Computed values

[PET-OMat-S (machine-learned potential)] ZrWTi2N4 (P-3m1) (remark: without LO-TO splitting): highest-frequency Γ mode without LO–TO splitting = 569 1/cm
[PBE+D3(BJ)] tetradymite-type Sb2SeTe2, biaxially strained by +2.25% in the (0001) plane (remark: without LO-TO splitting): highest-frequency Γ mode without LO–TO splitting = 172 1/cm; vs measured: unstrained Sb2SeTe2 (rhombohedral tetradymite-type, R-3m): highest zone-centre phonon 168 cm⁻¹ (300 K, polarised micro-Raman)
[DFT (PBEsol)] B1 yttrium monoselenide, -3% equibiaxial strain in (001), other strain components zero (remark: without LO-TO splitting): highest-frequency Γ mode without LO–TO splitting = 254 1/cm
[DFT (PBE)] GaAl4P5 (I-4m2), +1% biaxial strain in the (001) plane, other dimensions held (remark: without LO-TO splitting): highest-frequency Γ mode without LO–TO splitting = 456 1/cm
[PET-OMat-S (machine-learned potential)] tetragonal hafnium(IV) oxide, +2% equibiaxial strain in (001), other strain components zero (remark: without LO-TO splitting): highest-frequency Γ mode without LO–TO splitting = 615 1/cm; vs measured: unstrained HfO2 (P21/c): highest zone-centre phonon 773 cm⁻¹ (Raman scattering)
[MACE-MPA-0 (machine-learned potential)] Lu2ScAlO6 (I4/m) (remark: without LO-TO splitting): highest-frequency Γ mode without LO–TO splitting = 798 1/cm
[r2SCAN meta-GGA] PtSrSb (P-6m2) (remark: without LO-TO splitting): highest-frequency Γ mode without LO–TO splitting = 187 1/cm
[DFT (PBEsol)] NbZrSr2O6 (P4/mmm) (remark: without LO-TO splitting): highest-frequency Γ mode without LO–TO splitting = 722 1/cm
[DFT (PBEsol)] α-ditantalum carbide, biaxially strained by -1.5% in the (0001) plane (remark: without LO-TO splitting): highest-frequency Γ mode without LO–TO splitting = 686 1/cm
[MACE-MPA-0 (machine-learned potential)] Al2GaYN4 (Cm) (remark: without LO-TO splitting): highest-frequency Γ mode without LO–TO splitting = 690 1/cm
[r2SCAN meta-GGA] Ge2Sb2SeTe4 (Cm) (remark: without LO-TO splitting): highest-frequency Γ mode without LO–TO splitting = 168 1/cm
[DFT (PBEsol)] In3As2Sb (I-4m2) (remark: without LO-TO splitting): highest-frequency Γ mode without LO–TO splitting = 203 1/cm
[DFT (PBEsol)] zinc-blende ZnS (F-43m) (remark: without LO-TO splitting): highest-frequency Γ mode without LO–TO splitting = 277 1/cm; vs measured: highest zone-centre phonon 277 cm⁻¹ (Raman scattering at room temperature)
[PET-OMat-S (machine-learned potential)] Ag2Se (disilver selenide) (I4/mmm), biaxially strained by +1% in the (001) plane (remark: without LO-TO splitting): highest-frequency Γ mode without LO–TO splitting = 79 1/cm
[PET-MAD-S 1.6+D3(BJ) (machine-learned potential)] vacancy-ordered double perovskite cesium palladium(IV) bromide (Fm-3m) (remark: without LO-TO splitting): highest-frequency Γ mode without LO–TO splitting = 252 1/cm; vs measured: highest zone-centre phonon 255 cm⁻¹ (powder, far-infrared ATR peak)
[PET-OMat-S (machine-learned potential)] Pd2GeSi (P21/m) (remark: without LO-TO splitting): highest-frequency Γ mode without LO–TO splitting = 334 1/cm
[DFT (PBE)] B3N2P (Imm2), shear strain of +3% between the [001] and [100] directions (remark: without LO-TO splitting): highest-frequency Γ mode without LO–TO splitting = 986 1/cm
[MACE-MPA-0 (machine-learned potential)] In2SeS, two-dimensional (2D) nanosheet (remark: without LO-TO splitting): highest-frequency Γ mode without LO–TO splitting = 260 1/cm
[PET-OMat-S (machine-learned potential)] PtK2SeS (Pmmm), biaxially strained by -0.8% in the (001) plane (remark: without LO-TO splitting): highest-frequency Γ mode without LO–TO splitting = 326 1/cm
[PET-OMAD-S (machine-learned potential)] WTe2, sheet, -1% biaxial strain in its plane (remark: without LO-TO splitting): highest-frequency Γ mode without LO–TO splitting = 247 1/cm
[DFT (PBE)] GeSi9 (I-4m2) (remark: without LO-TO splitting): highest-frequency Γ mode without LO–TO splitting = 495 1/cm
[SevenNet-0+D3(BJ) (machine-learned potential)] CdSr2TeO6 (C2/m) (remark: without LO-TO splitting): highest-frequency Γ mode without LO–TO splitting = 698 1/cm
[r2SCAN meta-GGA] ZnTe (zinc telluride) (remark: without LO-TO splitting): highest-frequency Γ mode without LO–TO splitting = 177 1/cm; vs measured: highest zone-centre phonon 177 cm⁻¹ (zinc blende, single crystal, 300 K, off-resonance Raman)
[MACE-MPA-0 (machine-learned potential)] YAlO3 (Cc) (remark: without LO-TO splitting): highest-frequency Γ mode without LO–TO splitting = 763 1/cm
[DFT (PBE)] Ru4GeSi3 (R3) (remark: without LO-TO splitting): highest-frequency Γ mode without LO–TO splitting = 424 1/cm
[PET-OMat-S (machine-learned potential)] VKSe2 (R3m) (remark: without LO-TO splitting): highest-frequency Γ mode without LO–TO splitting = 229 1/cm
[DFT (PBEsol)] wurtzite cadmium monosulfide, biaxially strained by +3% in the (0001) plane (remark: without LO-TO splitting): highest-frequency Γ mode without LO–TO splitting = 285 1/cm; vs measured: CdS (F-43m): highest zone-centre phonon 246 cm⁻¹ (film, 4.1 nm, 100 K, in situ resonant Raman)
[DFT (PBEsol)] BN (boron nitride) (F-43m), under 1.5 GPa (remark: without LO-TO splitting): highest-frequency Γ mode without LO–TO splitting = 1052 1/cm; vs measured: BN (zinc blende, F-43m) at ambient pressure: highest zone-centre phonon 1055 cm⁻¹ (UV Raman)
[PET-OMAD-S+D3(BJ) (machine-learned potential)] InTe (indium(II) telluride) (R3m), using the InSe cell parameters (remark: without LO-TO splitting): highest-frequency Γ mode without LO–TO splitting = 249 1/cm
[CHGNet 0.3.0+D3(BJ) (machine-learned potential)] Ruddlesden-Popper Ba2SnO4 (I4/mmm), -2.4% biaxial strain in the (001) plane (remark: without LO-TO splitting): highest-frequency Γ mode without LO–TO splitting = 634 1/cm
[DFT (PBE)] TaAlPb2O6 (P4/mmm), biaxially strained by +1% in the (001) plane (remark: without LO-TO splitting): highest-frequency Γ mode without LO–TO splitting = 721 1/cm
[PET-OMat-S+D3(BJ) (machine-learned potential)] Zr4S5Se3 (P3m1) (remark: without LO-TO splitting): highest-frequency Γ mode without LO–TO splitting = 340 1/cm